Simulation summary

Co2BeSi (space group Fm-3m) by PBEsol -> V/N 9.3 Å³/atom
triclinic SrCaCo(PO₄)₂ (space group P1̄) by r2SCAN+U -> V/N 12.6 Å³/atom
Cs5SbO5 (space group Pna21) by r2SCAN -> V/N 27.2 Å³/atom
orthorhombic yttrium copper oxide Y₃CuO (space group Cmcm) by r2SCAN -> V/N 20.4 Å³/atom
Nb2Se9 (space group P-1) by r2SCAN+rVV10 -> V/N 26.0 Å³/atom
tetragonal La-Ru compound La₄Ru (space group I4₁/amd) by r2SCAN -> V/N 34.6 Å³/atom
weberite-type Ag₂Te₂O₇ by r2SCAN -> V/N 12.9 Å³/atom
Ba2InZrO5F (space group P4mm) by HSE06 -> V/N 15.1 Å³/atom
L12 FePd₃ by r2SCAN -> V/N 14.4 Å³/atom
rhombohedral silver scandium tin telluride Ag₄ScSn₃Te₈ (space group R3̄m) by r2SCAN -> V/N 27.5 Å³/atom
hexagonal ordered Ti₃Sn₀.₀₆₂₅Si₀.₉₃₇₅ (space group P6̄m2) by r2SCAN -> V/N 15.6 Å³/atom
Li3Zn2Be2Al3S10 (space group P21) by r2SCAN -> V/N 18.5 Å³/atom
hexagonal ScBeAlSiC₃ (space group P6₃mc) by r2SCAN -> V/N 10.4 Å³/atom
monoclinic barium monogermanide (space group P2₁/c) by r2SCAN -> V/N 32.7 Å³/atom; vs experimental value: BaGe (Cmcm): volume = 32.45 Å³/atom (diffraction)
YFeGe2O7 (space group P21/c) by r2SCAN+U -> V/N 12.1 Å³/atom; vs experimental value: YFeGe2O7 (P21/m): volume = 12.26 Å³/atom (diffraction)
triclinic ordered OsSb₀.₅P₃.₅ (space group P1) by r2SCAN+rVV10 -> V/N 17.4 Å³/atom
tetragonal La-Hf compound La₂Hf (space group I4/mmm) by r2SCAN+rVV10 -> V/N 30.5 Å³/atom
cubic W-Co-Be compound WCo₂Be (space group Fm3̄m) by r2SCAN -> V/N 11.3 Å³/atom
rhombohedral ordered Hg₀.₂₅Cd₀.₇₅Se₂ (space group R3̄) by r2SCAN+rVV10 -> V/N 24.6 Å³/atom
hexagonal La-Ni compound LaNi₂ (space group P6/mmm) by r2SCAN -> V/N 19.1 Å³/atom; vs experimental value: LaNi2 (Fd-3m): volume = 16.56 Å³/atom (diffraction)
tetragonal KTi₄GeO₂Te₂ (space group P4mm) by r2SCAN -> V/N 20.2 Å³/atom
monoclinic V₂Sb₂O₇ (space group P2₁/c) by r2SCAN+U -> V/N 16.1 Å³/atom
monoclinic manganese tantalum oxide MnTa₃O₆ (space group C2/m) by r2SCAN -> V/N 11.7 Å³/atom
hexagonal ordered PtIn₀.₅Ga₀.₅ (space group P6̄m2) by r2SCAN -> V/N 18.6 Å³/atom